First-principles data

Calculations on a neutral Mo-on-S antisite defect (site 4 of 8) in zirconium niobium molybdenum sulfide ZrNb2MoS8 (P3m1) (36-atom supercell, referenced to the pure elements) with DFT (LDA) (remark: doubtful: it includes the strain energy of another functional's geometry) yield a ΔEf of 3.91 eV.
With DFT-PBEsol, we obtain for intermetallic Sc2Zn3Al(10-10) surface (P63/mmc) (film thickness 13.6 Å) an average DOS within approximately ±0.2 eV of the Fermi level of 0.931 states/eV per atom.
Calculations on the (10-10) surface of GaAl2C (P63/mmc) (13.2 Å film) with DFT-PBEsol yield a surface energy of 1.48 J/m^2.
Calculations on a two-dimensional crystal of Ga4SeS3 (C2/m) (layer count 2) with r2SCAN+D3(BJ) yield a calculated energy band gap of 2.36 eV.
Calculations on a (001) film of BaAuGa2 (about 14 Å thick (on the ordered crystal's own axes), with In for the outermost Ga) with optB88-vdW yield a calculated energy band gap of 0.00 eV.
Calculations on CaBaAsF (P4/nmm) with DFT-HSE06 yield a mean atomic volume of 27.0 Å³/atom.
Calculations on the (1 1 0) face of iridium indium oxide IrInO4 (I41md) (film thickness 4.6 Å) with DFT-r2SCAN yield an ionization potential (IP) of 6.58 eV.
Calculations on the yttrium gold aluminum germanide Y3AuAl3Ge2 (P-62m) with BEEF-vdW (remark: doubtful: it includes the strain energy of another functional's geometry) yield an enthalpy of formation of -0.69 eV atom⁻¹.
With r2SCAN+D3(BJ), we obtain for a two-dimensional crystal of Ti2CF2 MXene (layer count 3) a cleavage energy Ecl of 0.55 J/m^2.
Calculations on a neutral Cs vacancy in cesium gallium selenide CsGaSe2 (C2/c) (32-atom supercell, referenced to the pure elements) with DFT-PBEsol yield a ΔEf of 3.57 eV.
Calculations on a neutral Sb-on-Ga antisite defect in gallium aluminum antimonide GaAl3Sb4 (P3m1) (periodic cell with 32 atoms) with DFT-r2SCAN yield an average nearest-neighbor outward relaxation at the defect site of 0.294 angstrom and a greatest distance moved by any host atom of 1.200 angstrom.
Calculations on the (100) surface of Ga5NPAs3 (Imm2) (7.6 Å film) with MACE-MPA-0+D3(BJ) (machine-learned potential) yield a surface energy of 0.73 J/m^2.
Calculations on Pd3PtCd2 (P4/mmm) with DFT-PBEsol yield a C33 of 210.0 GPa, a C44 of 88.25 GPa, a Poisson's ratio (Voigt–Reuss–Hill average) of 0.347, a longitudinal sound speed in the polycrystalline material of 4.334 km s⁻¹, an aggregate shear-wave velocity VS of 2.095 km s⁻¹ and a Debye temperature (elastic) of 279.2 K.
With rVV10, we obtain for W replacing Mo (next to 3 S and 3 Se) in MoTaS3Se (P1) (substitution level 1/4) an average DOS within approximately ±0.4 eV of the Fermi level of 0.518 states/eV per atom.
With DFT-PBEsol, we obtain for Ti3MoCo2 (P4/mmm) a compression modulus of 189 GPa.
With DFT-r2SCAN, we obtain for SrBaNCl(11-20) surface (R3m) (film thickness 7.9 Å) a calculated energy band gap of 1.24 eV.
With DFT (LDA), we obtain for intermetallic PdIn4(1 0 1) surface (P4/nbm) (film thickness 6.4 Å) (remark: doubtful: it includes the strain energy of another functional's geometry) a surface energy of 0.79 J/m^2.
Calculations on the (100) surface of CdC4N2H4Cl2 (C2/m) (11.5 Å film) with r2SCAN+SOC yield a surface energy of 0.08 J/m^2.
Calculations on intermetallic NbPdZn2(1 1 0) surface (P4/mmm) (film thickness 6.1 Å) with rMS-RPBEl yield an electron work function of 4.31 eV.
With r2SCAN+SOC, we obtain for intermetallic RuRh2Pd(1 1 0) surface (P4/mmm) (film thickness 7.6 Å) a calculated energy band gap of 0.00 eV.
With DFT-r2SCAN, we obtain for Sc6WSi7 (C2/c) (far pair) a defect–defect interaction energy (negative if attractive) of -0.150 eV.
With DFT (LDA), we obtain for the (100) surface of Ca2Zr3O8 (C2/m) (10.5 Å film) (remark: doubtful: it includes the strain energy of another functional's geometry) a surface energy of 0.91 J/m^2.
Calculations on Hf replacing Zr in zirconium monosulfide (P4/nmm) (substitution level 1/16) with DFT-r2SCAN yield an average DOS within approximately ±0.4 eV of the Fermi level of 0.571 states/eV per atom.
Calculations on a neutral Cl-on-Mn antisite defect in cubic perovskite cesium manganese trichloride (periodic cell with 30 atoms) with DFT-r2SCAN yield an average nearest-neighbor outward relaxation at the defect site of 0.317 angstrom and a greatest distance moved by any host atom of 0.360 angstrom.
With rVV10, we obtain for a two-dimensional crystal of HgTeSe2 (C2/m) (layer count 2) a calculated minimum direct band gap of 0.665 eV.
With DFT-r2SCAN, we obtain for Sc3As2S(0 1 0) surface (Immm) (film thickness 8.0 Å) a nearest-neighbor distance averaged over all atoms of 2.627 angstrom, a distance between the top and bottom atomic planes of the slab of 5.660 angstrom and a shortest interatomic contact of 2.546 angstrom.
With MS-B86bl, we obtain for the (0 0 1) face of hafnium chromium nitride Hf2CrN3 (I4/mmm) (film thickness 6.6 Å) an electron work function of 2.01 eV.
Calculations on a slab model of the (100) surface of intermetallic InGa3 (~8 Å thick ({110} of the parent tetragonal lattice), outermost Ga replaced by Sn) with HISS yield a calculated energy band gap of 0.00 eV.
Calculations on the (11-20) face of barium copper selenide BaCu2Se2 (P-3m1) (film thickness 8.3 Å) with HISS+SOC yield a calculated minimum direct band gap of 2.245 eV. Experimentally, BaCu2Se2 (Pnma) has an optical gap of 1.8 eV (roughly, at room temperature, by optical transmission and diffuse reflectance, on a polycrystal).
Calculations on Al replacing Ga in zinc gallium selenide (P-42m) (substitution level 1/8) with DFT-r2SCAN yield a lattice parameter a of 5.461 angstrom, a length of lattice vector c of 5.631 angstrom, an average distance from the dopant site to its 4 nearest neighbors of 2.411 angstrom and a relative variation of the volume per atom of -0.046 %.
With DFT-r2SCAN, we obtain for In2SbP (P-4m2) a compression modulus of 53 GPa.
With DFT-HSE06, we obtain for intermetallic Fe2CoPt2Ni(1 1 0) surface (P4mm) (film thickness 3.7 Å) (remark: doubtful) an electron work function of 4.63 eV.